Calculated properties

formula  symmetry  case  experiment  method  result
CrRhTi2  P4/mmm, #123  neutral vacancy on the Cr sublattice, 32 atoms/cell  -  hybrid DFT (HSE06)  density of states within about 0.4 eV of the Fermi level 0.612 states/eV per atom
chalcopyrite AgGaS2  -  -  volume 21.15 Å³/atom (diffraction)  DFT (PBEsol)  volume 20.9 Å³ per atom